First-principles data

Task: estimate the revTPSS result for Sc3AlN in Pm-3m, no. 221 (with the lattice vectors of Sc3InN).
Answer: DOS within ~0.2 eV of E_F 0.454 states/eV per atom

Task: estimate the revPBE result for B1 indium nitride (remark: doubtful).
Answer: DOS within ~0.2 eV of E_F 0.018 states/eV per atom

Q: What does DFT-PBE give for WCrB8 in C2/m (+3.6% biaxial strain in the (001) plane)?
A: The DOS within ~0.2 eV of E_F is 0.137 states/eV per atom, the E_strain is 37.70 meV atom⁻¹ and the ⟨σ_∥⟩ (tension positive) is 19.73 GPa.

Task: estimate the DFT-PBEsol result for GePb3C3Sn in Pm.
Answer: DOS within ~0.2 eV of E_F 0.189 states/eV per atom

Task: estimate the DFT-PBE result for L10 NiPt in P4/mmm, no. 123.
Answer: DOS within ~0.2 eV of E_F 1.473 states/eV per atom, average v_F 3.271 10⁵ m/s, spin polarization near the Fermi level -52.83 % and max. atomic spin moment m_s 0.711 μ_B
When Ni0.5Pt0.5 (alloy, Fm-3m) is measured, the ordered moment is 0.28 μB (for Ni, magnetic diffuse neutron scattering).

Q: What does DFT-PBE give for TaMo3 in Pm-3n?
A: The DOS within ~0.2 eV of E_F is 0.763 states/eV per atom.

Q: What does DFT-PBEsol give for Gd2GeSi in Amm2 (+1.6% biaxial strain in the (001) plane, other dimensions held)?
A: The DOS within ~0.2 eV of E_F is 0.729 states/eV per atom, the average v_F is 3.153 10⁵ m/s, the spin polarization near the Fermi level is -26.25 %, the max. atomic spin moment m_s is 6.867 μ_B, the E_strain is 6.792 meV atom⁻¹ and the ⟨σ_∥⟩ (tension positive) is 3.166 GPa.

Task: estimate the DFT-PBEsol result for iron(III) sulfide in R-3c, no. 167 (remark: doubtful).
Answer: DOS within ~0.2 eV of E_F 0.368 states/eV per atom

Task: estimate the DFT-PBEsol result for ordered Ta0.5Nb0.5Co3 in P-6m2, no. 187 (under uniaxial strain of +0.75% in the [11-20] direction).
Answer: DOS within ~0.2 eV of E_F 0.986 states/eV per atom

Q: What does DFT-PBE give for HfTiCSi in R3m (+4.5% biaxial strain in the (0001) plane)?
A: The DOS within ~0.2 eV of E_F is 0.480 states/eV per atom, the average v_F is 4.269 10⁵ m/s, the E_strain is 38.31 meV atom⁻¹ and the ⟨σ_∥⟩ (tension positive) is 9.631 GPa.

Q: What does DFT-PBE give for C15 HfV2 in Fd-3m?
A: The DOS within ~0.2 eV of E_F is 2.381 states/eV per atom.

Q: What does revPBE give for W4Pt3 in I4mm?
A: The DOS within ~0.2 eV of E_F is 0.617 states/eV per atom.

Q: What does DFT (LDA) give for HFeSe2 in Pnnm, no. 58 (+1.5% isotropic strain within the (100) plane)?
A: The DOS within ~0.2 eV of E_F is 0.585 states/eV per atom, the spin polarization near the Fermi level is 10.67 %, the max. atomic spin moment m_s is 0.614 μ_B, the E_strain is 3.343 meV atom⁻¹ and the ⟨σ_∥⟩ (tension positive) is 2.738 GPa.

Q: What does DFT-PBEsol give for WTi3Si4 in Pm, no. 6 (under uniaxial strain of -1% in the [100] direction)?
A: The DOS within ~0.2 eV of E_F is 0.571 states/eV per atom, the E_strain is 1.396 meV atom⁻¹ and the σ (uniaxial, tension positive) is -3.063 GPa.

Q: What does DFT (LDA) give for YScMn2O6 in P-3m1?
A: The DOS within ~0.2 eV of E_F is 0.146 states/eV per atom, the spin polarization near the Fermi level is -28.63 % and the max. atomic spin moment m_s is 3.170 μ_B.

Q: What does DFT-PBE give for TiNbMo2N4 in Cm, no. 8 (at p = 3 GPa)?
A: The DOS within ~0.2 eV of E_F is 0.464 states/eV per atom.